PBEsol run on Fe1 Ni2 Y3 (P4/mmm) finished: V/N = 18 Å³/atom
PET-OMat-S (machine-learned potential) run on Al2 P1 Sb1 (R3m), +2.4% (0001) biaxial strain finished: V/N = 26 Å³/atom
PET-OMat-S (machine-learned potential) run on Al2 La1 Pt5 (I4/mmm) finished: V/N = 17 Å³/atom
HSE06 run on Co1 Ni1 Pd2 (P4/mmm) (remark: doubtful: it relaxed to a cell whose proportions differ from the given one's by over 8%) finished: V/N = 14 Å³/atom
TM run on Al2 As4 In3 Sb1 (R3m) finished: V/N = 27 Å³/atom
MACE-MPA-0 (machine-learned potential) run on Cd2Zn3S5 (I-4m2) finished: V/N = 22 Å³/atom
LDA run on Al1 As1 P1 Tl1 (Cc) finished: V/N = 24 Å³/atom
PBEsol run on Co1 Pt4 (I4/m) finished: V/N = 14 Å³/atom
LDA run on Ag2 Pd2 Zn1 (I4/mmm) finished: V/N = 15 Å³/atom
PET-OMat-S (machine-learned potential) run on Be1 Bi4 Cd1 Pb2 (I4̄) finished: V/N = 37 Å³/atom
LDA run on solid hydrogen peroxide (HO), +1.6% (110) biaxial strain finished: V/N = 6 Å³/atom; vs experiment: unstrained HO (P41212): volume 8.24 Å³/atom (diffraction)
PET-OMat-S+D3(BJ) (machine-learned potential) run on InAsO4 (Cmcm) finished: V/N = 13 Å³/atom